[PET-MAD-S 1.6 (machine-learned potential)] AlAs6BGa2In2 (Cm): shear modulus (VRH average) = 39.95 GPa, VRH Young's modulus = 100.1 GPa, Γ-point frequency of the computational cell's topmost phonon branch = 574.7 cm^-1, In2Ga3AlAs6–In2B3AlAs6 mixing energy (Cm endmembers as reference) = 9.942 meV/atom
[SevenNet-0 (machine-learned potential)] Mg4CdO5 (Immm): shear modulus (VRH average) = 71.69 GPa, VRH Young's modulus = 185.2 GPa, isotropic Poisson ratio (VRH) = 0.291, polycrystalline longitudinal elastic wave velocity v_l = 7.304 km s⁻¹, transverse elastic wave velocity in the polycrystal = 3.962 km s⁻¹, θ_D from elastic constants = 600.5 K
[MACE-MPA-0 (machine-learned potential)] Hf2LuZr (P-6m2): shear modulus (VRH average) = 40.89 GPa, VRH Young's modulus = 104.6 GPa, elastic modulus C11 = 138.6 GPa, elastic modulus C12 = 64.97 GPa, elastic modulus C13 = 42.55 GPa, elastic modulus C33 = 135.1 GPa
[Stillinger-Weber (force field)] ZnCdS2 (P-4m2): shear modulus (VRH average) = 33.38 GPa, VRH Young's modulus = 86.98 GPa, CdS–ZnS mixing energy (F-43m endmembers as reference) = 18.29 meV/atom, isotropic Poisson ratio (VRH) = 0.303, polycrystalline longitudinal elastic wave velocity v_l = 5.104 km s⁻¹, transverse elastic wave velocity in the polycrystal = 2.714 km s⁻¹
[Stillinger-Weber (force field)] ordered CdS0.4Se0.4Te0.2 (I-4m2): shear modulus (VRH average) = 30.47 GPa, VRH Young's modulus = 76.75 GPa, elastic modulus C11 = 92.91 GPa, elastic modulus C12 = 27.29 GPa, elastic modulus C13 = 37.48 GPa, elastic modulus C33 = 88.23 GPa
[PET-OMat-S (machine-learned potential)] ordered In0.4Ga0.4Al0.2P (Imm2): shear modulus (VRH average) = 39.34 GPa, VRH Young's modulus = 99.34 GPa, isotropic Poisson ratio (VRH) = 0.263, empirical Vickers hardness estimate = 5.941 GPa, polycrystalline longitudinal elastic wave velocity v_l = 5.538 km s⁻¹, transverse elastic wave velocity in the polycrystal = 3.143 km s⁻¹
[PET-OMat-S (machine-learned potential)] InSSe3Zn3 (P4/mmm): shear modulus (VRH average) = 33.15 GPa, VRH Young's modulus = 84.37 GPa, Γ-point frequency of the computational cell's topmost phonon branch = 246.9 cm^-1, isotropic Poisson ratio (VRH) = 0.273, polycrystalline longitudinal elastic wave velocity v_l = 4.228 km s⁻¹, transverse elastic wave velocity in the polycrystal = 2.364 km s⁻¹
[SevenNet-l3i5 (machine-learned potential)] Co3Fe2Ni3 (P-4m2): shear modulus (VRH average) = 88.48 GPa, VRH Young's modulus = 228.4 GPa, elastic modulus C11 = 241.0 GPa, elastic modulus C12 = 157.0 GPa, elastic modulus C13 = 151.8 GPa, elastic modulus C33 = 233.2 GPa
[PET-MAD-S 1.6 (machine-learned potential)] ordered ZrSe0.75S1.25 (P1): shear modulus (VRH average) = 34.96 GPa, VRH Young's modulus = 91.64 GPa, Γ-point frequency of the computational cell's topmost phonon branch = 378.3 cm^-1, ZrS2–ZrSe2 mixing energy (P21/c endmembers as reference) = 14.81 meV/atom
[PBE+D3(BJ)] brucite-type H2O2Zn: shear modulus (VRH average) = 32.65 GPa, VRH Young's modulus = 82.49 GPa, elastic modulus C11 = 145.0 GPa, elastic modulus C12 = 70.57 GPa, elastic modulus C13 = 21.08 GPa, elastic modulus C33 = 67.56 GPa
[rigid-ion Morse (force field)] SnSiGe2O8 (Imm2): shear modulus (VRH average) = 74.99 GPa, VRH Young's modulus = 205.4 GPa, Γ-point frequency of the computational cell's topmost phonon branch = 997.6 cm^-1, SiGeO4–SnGeO4 mixing energy (I41md endmembers as reference) = 24.26 meV/atom, isotropic Poisson ratio (VRH) = 0.370, polycrystalline longitudinal elastic wave velocity v_l = 7.807 km s⁻¹
[PBE] ordered MgSn0.5Ge0.5O3 (R3): shear modulus (VRH average) = 85.10 GPa, VRH Young's modulus = 215.9 GPa, Γ-point frequency of the computational cell's topmost phonon branch = 635.2 cm^-1, MgGeO3–MgSnO3 mixing energy (R32 endmembers as reference) = 0.021 meV/atom, isotropic Poisson ratio (VRH) = 0.268, polycrystalline longitudinal elastic wave velocity v_l = 7.208 km s⁻¹
[EAM (force field)] Pd (palladium) (Fm-3m): shear modulus (VRH average) = 49.38 GPa, VRH Young's modulus = 136.6 GPa, elastic modulus C11 = 232.8 GPa, elastic modulus C12 = 175.7 GPa, elastic modulus C44 = 71.29 GPa, Γ-point frequency of the computational cell's topmost phonon branch = 213.5 cm^-1 [experiment: shear modulus 48 GPa (polycrystal, 298 K), Young's modulus 121 GPa, C11 227.1 GPa (cubic, single crystal), C12 171 GPa (fcc, single crystal), C44 71.2 GPa (0 K, low-temperature limit)]
[rigid-ion Morse (force field)] ordered ZnSn0.5Ge0.5O3 (R3): shear modulus (VRH average) = 72.01 GPa, VRH Young's modulus = 188.6 GPa, Γ-point frequency of the computational cell's topmost phonon branch = 808.7 cm^-1, ZnGeO3–ZnSnO3 mixing energy (R-3 endmembers as reference) = 9.396 meV/atom
[SevenNet-l3i5 (machine-learned potential)] La3LuO6 (Cm) (remark: doubtful: the cell is unstable against strain in DFT): shear modulus (VRH average) = 34.01 GPa, VRH Young's modulus = 89.77 GPa, isotropic Poisson ratio (VRH) = 0.320, polycrystalline longitudinal elastic wave velocity v_l = 4.240 km s⁻¹, transverse elastic wave velocity in the polycrystal = 2.183 km s⁻¹, θ_D from elastic constants = 288.8 K
[MACE-MPA-0 (machine-learned potential)] ordered Si2.5Ge1.5C (Cm): shear modulus (VRH average) = 35.80 GPa, VRH Young's modulus = 94.99 GPa, isotropic Poisson ratio (VRH) = 0.327, empirical Vickers hardness estimate = 5.406 GPa, polycrystalline longitudinal elastic wave velocity v_l = 5.964 km s⁻¹, transverse elastic wave velocity in the polycrystal = 3.027 km s⁻¹